DFT results

| compound | symmetry | system | theory | remark | computed smallest valence-to-conduction band gap at the same k-point [eV] | expt. |
|---|---|---|---|---|---|---|
| monoclinic GaAlO₃ | - | -1.5% uniaxial strain along [010] | PBE | - | 3.376 | GaAlO3 (alloy, R-3c): band gap 6.45 eV (film, XPS energy-loss onset) |
| magnesium germanium nitride | P3m1 | +2.25% shear strain between [1-100] and [0001] | HSE06 | - | 1.441 | MgGeN2 (Pna21): band gap 4.28 eV (film, optical transmittance) |
| BSb | F-43m | - | PBE0@PBE | - | 4.176 | - |
| ZrHf₃O₈ | Immm | - | LAK | - | 4.402 | - |
| YLuO3 | P3m1 | -3% biaxial strain in the (0001) plane | HSE06@PBE | - | 5.971 | - |
| S | P3221 | - | HSE06+D3(BJ) | - | 3.180 | - |
| Rb₃NbSe₄ | I-42m | at 1.5 GPa | HSE06@PBE | - | 3.098 | - |
| brookite titanium dioxide | - | - | PBE0 | - | 4.590 | band gap 3.0 eV (brookite) |
| Cd₂SeS | P-4m2 | - | PBE0@PBE | - | 2.356 | - |
| AgGaO2 | R-3m | on the lattice of AgInO2 | r2SCAN+D4 | - | 1.573 | unstrained AgGaO2 (Pna21): band gap 2.2 eV (powder) |
| lead chloride | P3m1 | - | LDA | - | 2.731 | PbCl2 (Pnma): band gap 4.86 eV (probably a direct gap, at an unstated temperature, from optical spectra, on microcrystals embedded in NaCl) |
| B₃V₃N₈ | P-6 | -4.5% uniaxial strain along [1-100] | LAK | - | 0.812 | - |
| Mg6SiSnGe | Imm2 | +2.4% biaxial strain in the (010) plane, other dimensions held | HSEsol | doubtful: the step to a band edge, which was taken from another method's bands, may not hold here | 0.537 | - |
| polar orthorhombic zirconia | - | - | LDA | - | 3.914 | ZrO2 (monoclinic, P21/c): smallest direct gap 5.3 eV (electron energy loss spectroscopy) |
| GaAlN₂ | P3m1 | -0.8% biaxial strain in the (10-10) plane | GLLB-SC | - | 4.239 | - |
| HfTiZr₂O₈ | P-42m | +1.5% uniaxial strain along [001] | PBE | - | 3.370 | - |
| Al2PAs | R3m | on the lattice of Ga2PAs | B3LYP | - | 3.582 | - |
| K₂CuSb | Cmcm | +2% biaxial strain in the (001) plane, other dimensions held | r²SCAN | - | 1.527 | - |
| Al₃InSb₄ | P-43m | - | HSE06 | - | 1.514 | - |
| MgCdZn₂O₄ | P3m1 | -1.5% biaxial strain in the (0001) plane | HSE06@PBE | - | 1.807 | - |
| zinc sulfide | P6₃mc | -0.75% uniaxial strain along [0001] | PBE | - | 2.475 | unstrained ZnS (zincblende, F-43m): band gap 3.54 eV (300 K, direct) |
| ZnAl2O4 spinel | Fd-3m | -2.4% biaxial strain in the (001) plane | PBEsol | - | 3.905 | - |
| Ga2AlP3 | P3m1 | -2.4% uniaxial strain along [1-100] | HSE06@PBE | - | 2.791 | - |
| CsNaCl₂ | R-3m | +1.5% biaxial strain in the (0001) plane | PW91 | - | 4.581 | - |